How well do first-principles methods describe BaCrF6 (R-3m)?

Lattice constant a: calculated: r2SCAN 7.354 Å | measured: 7.328 Å (diffraction)
Volume: calculated: LDA 12.88 Å³/atom; SOGGA11 18.05 Å³/atom; PBEsol 13.68 Å³/atom; r2SCAN+rVV10 13.58 Å³/atom; PBE 14.57 Å³/atom; HSE06 14.19 Å³/atom; MACE-MPA-0 (machine-learned potential) 15.22 Å³/atom; CHGNet 0.3.0 (machine-learned potential) 14.89 Å³/atom; WC 13.78 Å³/atom; r2SCAN 13.86 Å³/atom | measured: 13.83 Å³/atom (diffraction)
Lattice constant c: calculated: r2SCAN 7.103 Å | measured: 7.137 Å (diffraction)